Simulation summary

With PBEsol+D3, we obtain for rock-salt silver(I) chloride in Fm$\bar{3}$m (under uniaxial strain of -0.75% in the [110] direction) a volume of 19.6 Å^3/atom. As measured, unstrained AgCl (Fm-3m) has a volume of 21.33 Å³/atom (diffraction).
Calculations on Sr$_2$TiSnO$_6$ in I4/m with r²SCAN yield a volume of 12.6 Å^3/atom.
Calculations on AgGaB$_4$C$_4$ in P2/m with PET-OMat-S (machine-learned potential) yield a volume of 10.6 Å^3/atom.
Calculations on rock-salt CdS in Fm-3m with RPBE yield a volume of 21.6 Å^3/atom. Measurements on CdS (F-43m) find a volume of 24.81 Å³/atom (diffraction).